MnC6O6N2H6S2F6 (P-1): calculated and measured properties

Volume: calculated: r2SCAN+U+rVV10 11.65 Å³/atom | lab: 12.84 Å³/atom (110 K, diffraction)